[rev-vdW-DF2] CdSiS3, sheet: E_form = -0.3 eV per atom
[GGA-PBEsol] orthorhombic Zr2TaNbN4 [Pmm2, no. 25]: E_form = -1.6 eV per atom
[MACE-MPA-0 (machine-learned potential)] Ag2PdSn [Pm]: E_form = -0.2 eV per atom
[GGA-PBEsol] orthorhombic SrYIr4C4 [F222, no. 22]: E_form = 0.1 eV per atom
[GGA-PBEsol] tetragonal InNaO [P4/mmm, no. 123]: E_form = -1.0 eV per atom
[GGA-PBEsol] C14 TiFe2: E_form = -0.3 eV per atom; vs experiment: formation enthalpy = -81.6 kJ/mol (298 K, solution calorimetry in liquid Al)
[PET-OMat-S (machine-learned potential)] Fe2PdNiB2 [Cm]: E_form = -0.1 eV per atom
[vdW-DF-cx] h-BN: E_form = -1.5 eV per atom; vs experiment: formation enthalpy = -60.7 kcal/mol (hexagonal, 298 K, combustion calorimetry)